{"formula": "Al4CoNi", "sg": "I422", "xc": "PBE", "atomic volume [Å^3/atom]": 14}
{"formula": "Ga2Al2SbAs3", "sg": "Cm", "xc": "SevenNet-0+D3(BJ) (machine-learned potential)", "atomic volume [Å^3/atom]": 24}
{"formula": "TiCoLi2O4", "sg": "C2/m", "xc": "PBE", "atomic volume [Å^3/atom]": 9}
{"formula": "NbZrTiHfO8", "sg": "P2", "xc": "LDA", "atomic volume [Å^3/atom]": 13}
{"formula": "VTaCdO6", "sg": "Cm", "xc": "PBEsol", "atomic volume [Å^3/atom]": 13}
{"formula": "ilmenite-type NbNaO3", "xc": "SevenNet-0+D3(BJ) (machine-learned potential)", "atomic volume [Å^3/atom]": 13, "observed": "volume = 12.83 Å³/atom (diffraction)"}
{"formula": "HfCl4", "sg": "P2/c", "xc": "r²SCAN+rVV10", "atomic volume [Å^3/atom]": 27, "observed": "volume = 27.35 Å³/atom (diffraction)"}
{"formula": "L12 FeNi3", "sg": "Pm-3m", "xc": "MACE-MPA-0 (machine-learned potential)", "atomic volume [Å^3/atom]": 11, "observed": "volume = 11.14 Å³/atom (diffraction)"}
{"formula": "Al2Co", "sg": "P-3m1", "xc": "BLYP", "atomic volume [Å^3/atom]": 14}
{"formula": "KI", "sg": "Pm-3m", "xc": "PET-MAD-S 1.6 (machine-learned potential)", "atomic volume [Å^3/atom]": 39, "observed": "KI (Fm-3m): volume = 44.09 Å³/atom (diffraction)"}
{"formula": "NiAl3", "sg": "Pm-3m", "xc": "EAM (force field)", "atomic volume [Å^3/atom]": 14}
{"formula": "CuBa2O3", "sg": "Immm", "xc": "PBEsol", "atomic volume [Å^3/atom]": 17}
{"formula": "Al2S3", "sg": "R-3c", "xc": "LDA", "atomic volume [Å^3/atom]": 17}
{"formula": "ZnCoOS", "sg": "P3m1", "xc": "SevenNet-0 (machine-learned potential)", "atomic volume [Å^3/atom]": 15}
{"formula": "Cr2Nb2CN", "sg": "P4mm", "xc": "PBEsol", "atomic volume [Å^3/atom]": 11}
{"formula": "orthorhombic tridymite (SiO2)", "sg": "C2221", "xc": "PBE", "atomic volume [Å^3/atom]": 15, "observed": "volume = 15.08 Å³/atom (diffraction)"}